tetragonal thallium indium ditelluride; r²SCAN+rVV10; longitudinal acoustic velocity (v$_L$): 2.57 km/s; transverse sound velocity: 1.47 km/s; Debye temperature: 151 K [experimental value: Debye temperature 148 K (TlSe type)]
layered perovskite distrontium ruthenate; rev-vdW-DF2; longitudinal acoustic velocity (v$_L$): 6.29 km/s; transverse sound velocity: 3.34 km/s; Debye temperature: 464 K [experimental value: Debye temperature 410 K (calorimetric, T^3 term of the specific heat)]
Cu3Au-type Rh$_3$Hf; r²SCAN+rVV10; longitudinal acoustic velocity (v$_L$): 5.57 km/s; transverse sound velocity: 3.10 km/s; Debye temperature: 415 K [experimental value: Debye temperature 400 K (Cu3Au type, calorimetric, annealed 3 h at 1700 °C, low-temperature specific heat)]
fcc nickel; r²SCAN; longitudinal acoustic velocity (v$_L$): 6.30 km/s; transverse sound velocity: 3.45 km/s; Debye temperature: 517 K [experimental value: longitudinal speed of sound 5480 m/s (polycrystal, unmagnetized), transverse speed of sound 3 km/s (isotropic), Debye temperature 456 K (bulk)]
orpiment (As2S3) (P21/c); revTPSS; longitudinal acoustic velocity (v$_L$): 2.87 km/s; transverse sound velocity: 1.80 km/s; Debye temperature: 174 K [experimental value: As2S3 (amorphous): longitudinal speed of sound 2.6 km/s (298 K), transverse speed of sound 1.49 km/s (290 K), Debye temperature 165 K (low-temperature limit)]
LiSn2As2 (R-3m); rev-vdW-DF2; longitudinal acoustic velocity (v$_L$): 3.39 km/s; transverse sound velocity: 1.88 km/s; Debye temperature: 212 K
Nb3Au (Pm-3n); SCAN; longitudinal acoustic velocity (v$_L$): 5.11 km/s; transverse sound velocity: 2.52 km/s; Debye temperature: 318 K [experimental value: Debye temperature 280 K (A15, calorimetric)]
cubic Laves phase V$_2$Hf; revPBE+D3; longitudinal acoustic velocity (v$_L$): 4.07 km/s; transverse sound velocity: 0.836 km/s; Debye temperature: 114 K [experimental value: Debye temperature 190 K (calorimetric, low-temperature specific heat)]